| Formula | Space group | System | Functional | Remark | Result | experimental value |
|---|---|---|---|---|---|---|
| HgZnS₂ | P3m1, trigonal | - | DFT-r2SCAN | - | volume 22.6 Å³ per atom | - |
| C14 YMg2 | P63/mmc | - | LAK | - | density of states within about 0.4 eV of the Fermi level 0.882 states/eV per atom | - |
| Mo4Se7Te | Pm | +4.5% biaxial strain in the (001) plane | PBE+D3(BJ) | - | lattice constant a 5.970 Å; lattice constant b 3.450 Å; lattice constant c 12.64 Å; density 6.789 g/cm³; mean distance to the nearest neighbour 2.572 Å; shortest distance from Se to its first shell of neighbours 2.550 Å | - |
| HgGeSe₂ | Pmn2₁, orthorhombic | biaxial ε_∥ = +2.4%, (001) plane | SCAN | doubtful: it relaxed to a cell whose proportions differ from the given one's by over 8% | volume 26.1 Å³ per atom | - |
| BaSnP2O8 | P-3m1 | - | PET-OMat-S (machine-learned potential) | - | shear modulus (Hill average) 35.05 GPa; Young's modulus (Hill average) 89.80 GPa; elastic constant C11 162.4 GPa; elastic constant C12 76.16 GPa; elastic constant C13 30.71 GPa; elastic constant C33 77.83 GPa | - |
| LiCNS | P63mc | - | PET-MAD-S 1.6 (machine-learned potential) | - | bulk modulus 17 GPa | - |
| La5Ni6Al9 | R-3m | - | DFT-PBE | - | volume 20.0 Å³ per atom | - |
| In₂GaAl₃As₆ | Cm, monoclinic | - | DFT-PBE | - | shortest distance from Ga to its first shell of neighbours 2.501 Å; longest distance from Ga to its first shell of neighbours 2.519 Å | - |
| MgCr2O4 | I41/amd | - | PET-OMat-S+D3(BJ) (machine-learned potential) | doubtful | volume 10.7 Å³ per atom | volume 10.31 Å³/atom (diffraction) |
| RuFe₂Pd | P4/mmm, tetragonal | biaxial ε_∥ = +0.75%, (100) plane | DFT-PBEsol | not the ground state | net magnetic moment 1.70 μB per atom | - |
| CuCo₂Ni | Pmm2, orthorhombic | sheared by +3.38% between the [100] and [001] axes | DFT-PBE | - | density of states within about 0.2 eV of the Fermi level 1.068 states/eV per atom; mean Fermi velocity 2.618 10⁵ m/s; spin polarisation near the Fermi level -70.71 %; largest spin moment on one atom 1.804 μB; energy relative to the unstrained cell 2.768 meV/atom | - |
| magnesia | - | - | revPBE+D3(BJ) | - | volume 9.2 Å³ per atom | volume 9.34 Å³/atom (diffraction) |